Calculated properties

r²SCAN+D3 predicts that PbCl2-type tin dichloride has a unit cell dimension a of 7.894 Å, a unit cell dimension b of 4.306 Å and a unit-cell parameter c of 9.394 Å. Experimentally, SnCl2 (Pnma) has a = 7.793, b = 4.43, c = 9.207 Å (diffraction, on the paper's own axes). optB88-vdW gives Cu3PS4 [Pmn21] a unit cell dimension a of 7.289 Å, a unit cell dimension b of 6.357 Å and a unit-cell parameter c of 6.105 Å. Experimentally, it has a = 7.282, b = 6.339, c = 6.075 Å (diffraction, on the paper's own axes). vdW-DF-cx predicts that ReB4 [P63/mmc] has a unit cell dimension a of 2.928 Å and a unit-cell parameter c of 10.825 Å. In the lab, it shows a = 2.93, c = 10.815 Å (hexagonal, puckered boron layers linked by B2 dumbbells, 300 K, synchrotron powder XRD). r²SCAN+D4 predicts that tetragonal Heusler Rh2FeSn has a unit cell dimension a of 4.120 Å and a unit-cell parameter c of 6.974 Å. When Rh2FeSn (I4/mmm) is measured, a = 4.15, c = 6.91 Å. r²SCAN0 predicts that wolframite-type MgWO4 [P2/c] has a unit cell dimension a of 4.659 Å, a unit cell dimension b of 5.645 Å, a unit-cell parameter c of 4.892 Å and a lattice parameter β of 90.56 °. Experimentally, it has a = 4.689, b = 5.675, c = 4.928 Å (wolframite, powder x-ray diffraction, on the paper's own axes). B3LYP predicts that CsCl-type HfRh has a unit cell dimension a of 3.290 Å. Experiment gives it a = 3.227 Å (experimental value quoted from Pearson's Handbook). RPBE gives 2-manganese tetraphosphide [P-1] a unit cell dimension a of 5.141 Å, a unit cell dimension b of 5.874 Å, a unit-cell parameter c of 5.903 Å, an interaxial angle alpha of 107.29 °, a lattice parameter β of 115.82 ° and an interaxial angle gamma of 93.71 °. Experiment gives it a = 5.861, b = 5.104, c = 5.836 Å (diffraction, on the paper's own axes). HSE06 gives wurtzite BeO [P63mc] a unit cell dimension a of 2.686 Å and a unit-cell parameter c of 4.359 Å. When it is measured, a = 2.698, c = 4.38 Å (wurtzite, 298 K). revPBE predicts that rhombohedral perovskite cesium trichlorogermanate (remark: it relaxed far from the starting structure) has a unit cell dimension a of 7.834 Å and a unit-cell parameter c of 12.159 Å. AM05 predicts that karrooite (magnesium dititanate) [Cmcm] has a unit cell dimension a of 3.725 Å, a unit cell dimension b of 9.720 Å and a unit-cell parameter c of 10.020 Å. In experiments on MgTi2O5 (Cmcm), a = 3.745, b = 9.728, c = 9.99 Å (diffraction, on the paper's own axes). r²SCAN+D4 predicts that Yb2Ti2O7 [Fd-3m] has a unit cell dimension a of 9.993 Å. In experiments on it, a = 10.034 Å (293 K, diffraction). optB86b-vdW predicts that KYbSiS4 [P21] has a unit cell dimension a of 6.392 Å, a unit cell dimension b of 6.475 Å, a unit-cell parameter c of 8.515 Å and a lattice parameter β of 108.22 °. When it is measured, a = 6.316, b = 6.557, c = 8.571 Å (single crystal, 298 K, single-crystal X-ray diffraction, on the paper's own axes). r²SCAN+rVV10 gives YbFe2O4 [R-3m] a unit cell dimension a of 3.428 Å and a unit-cell parameter c of 24.893 Å. As measured, it has a = 3.44, c = 25.2 Å (298 K, powder x-ray diffraction). PBEsol gives dithallium tritelluride (Tl2Te3) [Cc] a unit cell dimension a of 11.761 Å, a unit cell dimension b of 6.635 Å, a unit-cell parameter c of 10.121 Å and a lattice parameter β of 122.32 °. AM05 predicts that GaNb4S8 [F-43m] has a unit cell dimension a of 9.933 Å. As measured, it has a = 9.985 Å (293 K, diffraction). PBE gives KIn(TeO3)2 [Pnma] a unit cell dimension a of 13.578 Å, a unit cell dimension b of 5.905 Å and a unit-cell parameter c of 8.692 Å. Measurements on it find a = 13.304, b = 5.834, c = 8.251 Å (298 K, diffraction, on the paper's own axes). r²SCAN+rVV10 gives CsCl-type thallium monobromide a unit cell dimension a of 3.946 Å. Measurements on TlBr (Pm-3m) find a = 3.97 Å (CsCl type, 298 K). B3LYP gives Heusler Ni2VGa a unit cell dimension a of 5.815 Å. When it is measured, a = 5.806 Å (diffraction). r²SCAN0 gives Ta4AlC3 [P63/mmc] a unit cell dimension a of 3.074 Å and a unit-cell parameter c of 24.526 Å. In the lab, Ta4AlC3 (P63/mmc) shows a = 3.11, c = 24.12 Å (α (413 MAX phase)). r²SCAN+D4 predicts that A-type dicerium trioxide has a unit cell dimension a of 3.864 Å and a unit-cell parameter c of 6.043 Å. As measured, it has a = 3.9, c = 6.1 Å (hexagonal). LDA gives pyrite-type platinum diarsenide a unit cell dimension a of 5.943 Å. When it is measured, a = 5.967 Å (pyrite type, X-ray diffraction). revPBE gives monoclinic chromic chloride (remark: it relaxed far from the starting structure) a unit cell dimension a of 6.158 Å, a unit cell dimension b of 10.666 Å, a unit-cell parameter c of 8.199 Å and a lattice parameter β of 104.36 °. When CrCl3 (C2/m) is measured, a = 5.96, b = 10.319, c = 6.116 Å (monoclinic, powder, 293 K, neutron diffraction, on the paper's own axes). r²SCAN0 predicts that bismuth tellurium iodide (BiTeI) [P3m1] has a unit cell dimension a of 4.369 Å and a unit-cell parameter c of 7.237 Å. Experiment gives it a = 4.31, c = 6.83 Å (CdI2 type (C6)). r²SCAN+rVV10 gives iridium(IV) oxide (IrO2) [P42/mnm] a unit cell dimension a of 4.472 Å and a unit-cell parameter c of 3.160 Å. Experiment gives IrO2 (P42/mnm) a = 4.48, c = 3.14 Å (tetragonal). revPBE gives rhombohedral Sb2Te3 [R-3m] (remark: it relaxed far from the starting structure) a unit cell dimension a of 4.355 Å and a unit-cell parameter c of 42.019 Å. When it is measured, a = 4.25, c = 30.4 Å (tetradymite type, hexagonal axes). vdW-DF2 gives defect chalcopyrite cadmium indium telluride [I-4] a unit cell dimension a of 6.570 Å and a unit-cell parameter c of 13.084 Å. In the lab, it shows a = 6.205, c = 12.401 Å (X-ray diffraction). PBEsol gives LaPO4 [P21/c] a unit cell dimension a of 6.465 Å and a unit-cell parameter c of 8.240 Å. When it is measured, a = 6.839, b = 7.075, c = 6.508 Å (monazite, P21/n setting, powder XRD, on the paper's own axes). PBE+D3 predicts that hedenbergite (CaFeSi2O6) has a unit cell dimension a of 9.964 Å, a unit cell dimension b of 8.888 Å, a unit-cell parameter c of 5.199 Å and a lattice parameter β of 103.67 °. When CaFeSi2O6 (C2/c) is measured, a = 9.845, b = 9.029, c = 5.245 Å (single crystal, 298 K, single-crystal X-ray diffraction, on the paper's own axes). OFR2 predicts that Tl2CdSnSe4 [I-42m] has a unit cell dimension a of 8.016 Å and a unit-cell parameter c of 6.858 Å. Measurements on Tl2CdSnSe4 (I-42m) find a = 8.049, c = 6.857 Å (polycrystal, powder X-ray diffraction). revPBE+D3 gives rock-salt PbSe [Fm-3m] a unit cell dimension a of 6.110 Å. Experiment gives it a = 6.15 Å (NaCl type). rev-vdW-DF2 gives C14 HfMn2 a unit cell dimension a of 4.859 Å and a unit-cell parameter c of 8.082 Å. When it is measured, a = 4.995, c = 8.213 Å (MgZn2 type, X-ray powder diffraction). HSE06 gives Ag2Nb(S2)(P2S6) [Pnma] a unit cell dimension a of 12.512 Å, a unit cell dimension b of 26.693 Å and a unit-cell parameter c of 6.839 Å. Experiment gives it a = 12.219, b = 26.372, c = 6.752 Å (diffraction, on the paper's own axes).